hexagonal Ti<sub>2</sub>PBr in P-6m2, no. 187, +2% biaxial strain parallel to (0001), zero out-of-plane strain
functional: MS2
theoretical band gap E<sub>g</sub>: 0.0 eV

alpha-LiFeO2-type LiInO<sub>2</sub>, uniaxial strain ∥ [001]: +1%
functional: PBEsol
theoretical band gap E<sub>g</sub>: 1.9 eV
measured: unstrained LiInO2 (tetragonal, I41/amd): band gap = 4.0 eV (powder, UV-vis diffuse reflectance)

HfTi3O8 in C2/m, -1.6% uniaxial strain along [001]
functional: r²SCAN+D3(BJ)
theoretical band gap E<sub>g</sub>: 2.3 eV

hexagonal ordered W<sub>0.5</sub>Mo<sub>0.5</sub>SSe in P-6m2, no. 187, +2% biaxial strain parallel to (0001)
functional: LDA
theoretical band gap E<sub>g</sub>: 0.2 eV
measured: W0.5Mo0.5SSe (alloy, P63/mmc): optical gap = 1.74 eV (nanostructure, UV-Vis absorbance)

orthorhombic CoFeCTe in Pmn2<sub>1</sub>, no. 31
functional: HSE06
theoretical band gap E<sub>g</sub>: 0.0 eV

monoclinic ZrCl<sub>4</sub> in P2/c, no. 13, uniaxial strain ∥ [100]: -2%
functional: LDA
theoretical band gap E<sub>g</sub>: 3.5 eV

orthorhombic Hg<sub>6</sub>SeTe<sub>5</sub> in Cmmm, no. 65, in the Cd<sub>6</sub>SeTe<sub>5</sub> lattice
functional: HSE06
theoretical band gap E<sub>g</sub>: 0.0 eV

trigonal ordered Hg<sub>0.375</sub>Zn<sub>0.625</sub>S in P3m1, no. 156, +1% biaxial strain parallel to (0001)
functional: HSE06@PBE
theoretical band gap E<sub>g</sub>: 1.4 eV

monoclinic ordered Sn<sub>0.5</sub>Ge<sub>0.25</sub>Si<sub>0.25</sub> in C2/m, no. 12
functional: HSE06
theoretical band gap E<sub>g</sub>: 0.2 eV

orthorhombic MgSiN2 in Pna21
functional: HSE06@PBE
theoretical band gap E<sub>g</sub>: 5.5 eV
measured: band gap = 5.6 eV (X-ray emission and absorption)

monoclinic Zr<sub>2</sub>P<sub>3</sub>I<sub>3</sub> in Pm, no. 6
functional: HSE06
theoretical band gap E<sub>g</sub>: 0.0 eV

trigonal ordered Sc<sub>0.5</sub>Al<sub>0.5</sub>N in P3m1, no. 156, uniaxial ε_[0001] = +1.5%, ε<sub>⊥</sub> = 0
functional: r2SCAN
theoretical band gap E<sub>g</sub>: 3.5 eV

GeSnCl4, sheet, on the lattice of CdSnCl4
functional: PBE
theoretical band gap E<sub>g</sub>: 2.4 eV

Mo4GaSe8 in F-43m, +1.2% biaxial strain in the (110) plane
functional: PBEsol
theoretical band gap E<sub>g</sub>: 0.0 eV

orthorhombic ordered Zr<sub>0.5</sub>Ti<sub>0.5</sub>O<sub>2</sub> in Cmmm, no. 65, -2.4% biaxial strain parallel to (100), zero out-of-plane strain
functional: HSE06
theoretical band gap E<sub>g</sub>: 3.7 eV
measured: unstrained Zr0.5Ti0.5O2 (alloy, Pbcn): band gap = 3.65 eV (diffuse reflectance at room temperature)

monoclinic NbPO<sub>5</sub> in C2/c, no. 15
functional: HSE06
theoretical band gap E<sub>g</sub>: 4.3 eV

hexagonal TaN in P6<sub>3</sub>mc, no. 186
functional: PW91
theoretical band gap E<sub>g</sub>: 0.0 eV
measured: TaN (ε, hexagonal, P-62m): band gap = 0 eV (a metal, no gap)

tetragonal Ba<sub>2</sub>HfO<sub>4</sub> in I4/mmm, no. 139, uniaxial strain ∥ [001]: -2%
functional: HSE06@PBE
theoretical band gap E<sub>g</sub>: 5.0 eV

Re2Se3S, 2D sheet, +1.5% biaxial strain in its plane
functional: HSE06
theoretical band gap E<sub>g</sub>: 2.0 eV

rhombohedral InGaS<sub>3</sub> in R32, no. 155
functional: r²SCAN+D3(BJ)
theoretical band gap E<sub>g</sub>: 1.0 eV
measured: InGaS3 (P61): band gap = 2.73 eV (imaging spectroscopic ellipsometry)

tetragonal Li<sub>6</sub>ZnO<sub>4</sub> in P4<sub>2</sub>/nmc, no. 137, +1% biaxial strain parallel to (001)
functional: mBJ
theoretical band gap E<sub>g</sub>: 5.5 eV

trigonal ordered Ga<sub>0.5</sub>Al<sub>0.5</sub>N in P3m1, no. 156, -1.5% biaxial strain parallel to (11-20)
functional: LDA
theoretical band gap E<sub>g</sub>: 3.3 eV

trigonal Ga<sub>2</sub>AlAs<sub>3</sub> in P3m1, no. 156, +3% biaxial strain parallel to (0001)
functional: GW (G₀W₀@PBE)
theoretical band gap E<sub>g</sub>: 0.7 eV

Mg3Cd3Zn2O8 in Pmm2
functional: RPBE
theoretical band gap E<sub>g</sub>: 0.9 eV